{"formula": "B2 MgPd", "case": "+3% uniaxial strain along [001], other dimensions held", "xc": "EAM (force field)", "elastic strain energy [meV per atom]": 4.259, "longitudinal stress in uniaxial tension (+) or compression (−) [GPa]": 2.406}
{"formula": "ZrSiO4", "sg": "Cmmm, no. 65", "xc": "DFT-PBEsol", "softest optical mode frequency at q = 0 (negative if unstable) [cm-1]": 133.7, "mean electronic dielectric constant ε∞": 4.587, "experiment": "ZrSiO4 (phase not stated): electronic permittivity 3.8 (refractive index squared)"}
{"formula": "TaMoCo6", "sg": "P4/mmm, no. 123", "case": "at 10 GPa", "xc": "DFT-PBE", "DOS near EF (about ±0.2 eV) [states/eV per atom]": 0.898}
{"formula": "β-SrCN2", "sg": "R-3m, no. 166", "xc": "DFT-PBEsol", "mean atomic volume [Å³ per atom]": 16.9, "experiment": "volume 17.12 Å³/atom (293 K, diffraction)"}